First-principles data

Task: estimate the r²SCANh result for ordered In₀.₈Al₀.₂P₀.₆As₀.₄ [No. 119].
Answer: calculated band gap 1.5 eV

Q: What does r²SCAN+D3(BJ) give for Bi₄P₂Se₃ [No. 164] (cell parameters taken from Bi₄As₂Se₃)?
A: The calculated band gap is 0.6 eV.

Q: What does DFT-HSE06 give for powellite (calcium molybdate) (+2.25% shear deformation between [110] and [001])?
A: The calculated band gap is 5.0 eV.
As measured, unstrained CaMoO4 (tetragonal scheelite, I41/a) has a band gap of 4.5 eV (single crystal, optical absorption).

Q: What does DFT-PBEsol give for In₂Se (indium(I) selenide) [No. 12] (biaxially strained by -2.4% in the (100) plane)?
A: The calculated band gap is 0.0 eV.

Q: What does DFT-HSE06 give for Cd4SSe3 [Pmm2]?
A: The calculated band gap is 1.6 eV.

Q: What does DD-r²SCANH give for 2H-CuScO₂ [No. 194] (+1.2% shear deformation between [11̄00] and [112̄0])?
A: The calculated band gap is 4.0 eV.
As measured, unstrained CuScO2 (phase not stated) has a band gap of 3.5 eV.

Task: estimate the DFT-PBEsol result for Ni₆Rh₃V₂Ta [No. 12] (+4.5% equibiaxial strain in (100), other strain components zero).
Answer: calculated band gap 0.0 eV

Q: What does r²SCAN+rVV10 give for Cr4AgZnS8 [F-43m]?
A: The calculated band gap is 0.0 eV.

Q: What does DFT-r2SCAN give for PtMoB₂ [No. 62] (cell parameters taken from MoNiB₂)?
A: The calculated band gap is 0.0 eV.

Q: What does HSE12 give for AuAg₃Se₆ [No. 2]?
A: The calculated band gap is 0.0 eV.

Task: estimate the DFT-r2SCAN result for RbCrSe2 [R-3m] (spins up-up-down-down).
Answer: calculated band gap 1.5 eV

Task: estimate the DFT-HSE06 result for NiCr₃ [No. 65].
Answer: calculated band gap 0.0 eV